Computed values

HSE gives barium iron tantalate [P4/mmm, tetragonal] (at 12 GPa) a net magnetic moment μ of 0.50 μB/atom.
optB86b-vdW predicts that CoMnSn [P6$_{3}$/mmc, hexagonal] has a net magnetic moment μ of 1.13 μB/atom. Experiment gives CoMnSn (P63/mmc) a saturation moment per atom of 0.7 μB (Ni2In type).
PBE+D3(BJ) gives MoS$_{2}$Se$_{2}$V [P$\bar{6}$m2, hexagonal] (+2.4% biaxial strain in the (0001) plane, other dimensions held) a net magnetic moment μ of 0.15 μB/atom.
r²SCAN gives CoMnRuSi [F$\bar{4}$3m, cubic] a net magnetic moment μ of 1.01 μB/atom. As measured, CoMnRuSi (alloy, Fm-3m) has a saturation moment per atom of 0.98 μB (3 K, vibrating sample magnetometry).
LDA gives titanium dichloride [Fm$\bar{3}$m, cubic] a net magnetic moment μ of 0.67 μB/atom.
GGA-PBEsol predicts that CrMgO$_{2}$ [R$\bar{3}$m, rhombohedral] (remark: not the ground state; doubtful) has a net magnetic moment μ of 0.55 μB/atom.
GGA-PBE predicts that cubic elpasolite Rb2KVF6 has a net magnetic moment μ of 0.20 μB/atom.
r2SCANh gives Ca$_{2}$MnO$_{8}$Ti$_{2}$ [C2/m, monoclinic] (+2% biaxial strain in the (001) plane, other dimensions held) a net magnetic moment μ of 0.23 μB/atom.
GGA-PBE gives LiMn2S4 [Fd-3m] (-1.5% uniaxial strain along [110]) a net magnetic moment μ of 0.72 μB/atom.
PBE+D3(BJ) gives Cu$_{2}$GeO$_{6}$Sn [R3, rhombohedral] (at 4 GPa) a net magnetic moment μ of 0.20 μB/atom.
GGA-PBEsol predicts that HfO$_{8}$V$_{2}$W [Pmmm, orthorhombic] has a net magnetic moment μ of 0.28 μB/atom.
HSE03 gives FeMgO$_{2}$ [R$\bar{3}$m, rhombohedral] a net magnetic moment μ of 1.00 μB/atom.
RPBE predicts that CrF$_{5}$In [Immm, orthorhombic] has a net magnetic moment μ of 0.57 μB/atom.
PBEsol+U gives 2H-barium manganite [P6$_{3}$/mmc, hexagonal] a net magnetic moment μ of 0.60 μB/atom.
PW91+SOC predicts that AgCo [P6$_{3}$/mmc, hexagonal] (spins ferromagnetic) has a net magnetic moment μ of 0.88 μB/atom.
r²SCAN gives F$_{3}$Mn$_{3}$O$_{4}$P [R3, rhombohedral] a net magnetic moment μ of 0.00 μB/atom.